Calculations on C2N4OY2 in C2/c (+1% biaxial strain in (001), no Poisson relaxation) with PBE (remark: doubtful) yield an electron effective mass of 1.86 m_e.
With PBEsol, we obtain for AlInN4Sc2 in I-4m2 a volume per atom of 11.0 Å³/atom.
Calculations on Ge3Ni4Si in Pmn21 with PBEsol (remark: doubtful: it includes the strain energy of another functional's geometry) yield an enthalpy of formation of -0.42 eV/atom.
Calculations on CaO6PbRu2 in I-42m with PBEsol yield a volume per atom of 11.7 Å³/atom.
Calculations on AlBN2 in P3m1 with PBE yield a volume per atom of 8.3 Å³/atom.
Calculations on a two-dimensional crystal of Te2V with LDA (VWN) yield a net magnetization of 0.32 μ_B/atom.
With PBEsol, we obtain for CHfMo2N2 in P3m1 a volume per atom of 10.5 Å³/atom.
Calculations on antiperovskite InNSc3 with PBEsol (remark: doubtful) yield a total density of states (TDOS) at EF of 0.460 states/eV per atom.
Calculations on AlAs4In3 in P-43m with PBEsol yield a calculated electronic band gap of 0.00 eV.
With PET-OMat-S+D3(BJ) (machine-learned potential), we obtain for Ga2In6S3Se5 in Pm (-0.8% (001) biaxial strain) a volume per atom of 26.8 Å³/atom.
Calculations on Bi2ClO4Y in P4/mmm (uniaxial [001] strain of +0.75%) with PBE yield an E_strained − E_unstrained of 0.117 meV atom⁻¹ and an axial stress under uniaxial loading (tensile positive) of 0.528 GPa.
With PBE, we obtain for AsIn3P2 in Imm2 an enthalpy of formation of -0.23 eV/atom.
With PBE, we obtain for Mg5Se2Te3 in C2/m (remark: doubtful) an average electronic part of the relative permittivity of 8.010 and a n∞ (orientational average) of 2.830.
With PET-OMAD-S (machine-learned potential), we obtain for Mg2Sn2Zn in P2/c an enthalpy of formation of -0.01 eV/atom.
With HSE06, we obtain for 27R-CSi a calculated Eg^dir of 4.205 eV. Experiment gives CSi (3C, F-43m) a smallest direct gap of 6.0 eV (298 K).
Calculations on CdMgS4Zn2 in P3m1 (-0.5% (0001) biaxial strain) with PBEsol (remark: without LO-TO splitting) yield an ω_max(Γ) of 384 1/cm.
With PBE, we obtain for NaCl-type GaN a static dielectric constant κ of 71.1. As measured, GaN (P63mc) has a static permittivity of 9 (300 K).
Calculations on CNTa2 in Pmmn with revTPSS (remark: doubtful: it includes the strain energy of another functional's geometry) yield an energy relative to the ordered Pmmm structure of 11.27 meV atom⁻¹.
With HSEsol, we obtain for AlTaAs2I2 in Pm (at 1 GPa) a calculated Eg^dir of 0.991 eV.
With r²SCAN, we obtain for perovskite BaS3Zr (+1% (100) biaxial strain) a minimum optical phonon frequency ω_min at the Γ point (imaginary modes negative) of 48.35 1/cm.
With WC, we obtain for O3-NaCoO2 in R-3m a calculated electronic band gap of 0.90 eV.
Calculations on AlInN2 in P3m1 (uniaxial [0001] strain of +0.5%) with LDA yield a volume per atom of 12.6 Å³/atom.
Calculations on As6Ta5 in P63/mcm with revPBE yield an electronic density of states near the Fermi level (within about 0.4 eV) of 0.484 states/eV per atom.
With GW (G₀W₀@PBEsol), we obtain for CrS2Se2W in P3m1 ([11-20], [0001] shear strain component = +1.12%) a calculated electronic band gap of 0.78 eV.
Calculations on a sheet of WS2 with rSCAN yield a calculated electronic band gap of 1.92 eV.
With PBE, we obtain for Al2C2Nb3Ti in P3m1 (-1.2% (0001) biaxial strain) an electronic density of states near the Fermi level (within about 0.2 eV) of 0.353 states/eV per atom.
Calculations on HfSi5Ge6 in C2 with r²SCAN yield a minimum optical phonon frequency ω_min at the Γ point (imaginary modes negative) of 61.69 1/cm.
With LDA, we obtain for a two-dimensional crystal of GeS2Sb2Te2 a cell parameter a of 3.983 Å, a mean nearest-neighbor separation of 2.746 Å and a thickness between the outermost atoms of 10.12 Å.
Calculations on Na2TaSbO6 in Fm-3m (at 12 GPa) with PBEsol (remark: without LO-TO splitting) yield an ω_max(Γ) of 1030 1/cm.
With MACE-MPA-0 (machine-learned potential), we obtain for Mn3Na2O8Ta in R-3m (remark: not the ground state; without LO-TO splitting) an ω_max(Γ) of 669 1/cm.
Calculations on MoReS4 in P-6m2 with LDA (remark: doubtful: it includes the strain energy of another functional's geometry) yield an enthalpy of formation of -0.76 eV/atom.
Calculations on perovskite F3KMg in Pm-3m (+2% (001) biaxial strain) with PBEsol yield a static dielectric constant κ of 7.7. As measured, unstrained F3KMg (Pm-3m) has a static permittivity of 5.39 (single crystal, infrared reflectivity at room temperature).